## CrMn3Rh12 (P4/mmm)
r2SCAN results
DOS at E_F: 0.97 per eV per atom

## CaY4Te5 (I4/m)
r²SCAN+rVV10 results
DOS at E_F: 0.50 per eV per atom

## Sc3Au4Ga4 (Immm)
r2SCAN results
position of the reflectivity dip: 580 nm
reflectance at the dip: 47 %

## C4H8N2O3 (P21/c)
r²SCAN + spin-orbit coupling results
E_g (r2SCAN+SOC): 4.84 eV

## RbFeNbTe3 (P21/m)
r²SCAN+rVV10 results
DOS at E_F with SOC: 0.07 per eV per atom

## V9O17 (P1)
r²SCAN+U shifted to the HSE06 gap results
static index of refraction (electronic only): 3.41
clamped-ion dielectric permittivity ε(∞): 11.6
n(589 nm): 2.54
optical anisotropy Δn in the long-wavelength limit: 0.225
birefringence at 589 nm: 0.427
absorption threshold for vertical transitions at α = 1 μm⁻¹: 1.05 eV

## C6H6Cl2N4O2 (P-1)
r²SCAN+rVV10 results
atomic volume: 11 Å3/atom
expt.: volume 11.90 Å³/atom (150 K, diffraction)

## K3ScPu2S6 (C2/m)
r²SCAN+rVV10 results
closest Sc–S contact distance: 2.64 angstrom
closest Pu–S contact distance: 2.80 angstrom
closest K–S contact distance: 3.13 angstrom

## Ag2Au8Sn (C2/m)
r2SCAN results
DOS at E_F with SOC: 0.28 per eV per atom

## V2PdPt3 (Cmmm)
r2SCAN results
V spin moment magnitude (with SOC): 1.65 Bohr magnetons

## Y3Pd2Pt (P21/m)
r2SCAN results
average Bader volume of Y: 15.9 Å^3
average Bader volume of Pd: 27.5 Å^3
average Bader volume of Pt: 30.5 Å^3

## Ba3Sr4Au2 (C2/m)
r2SCAN results
net magnetization: 0.013 T
spin polarization ratio at the Fermi level: -5 %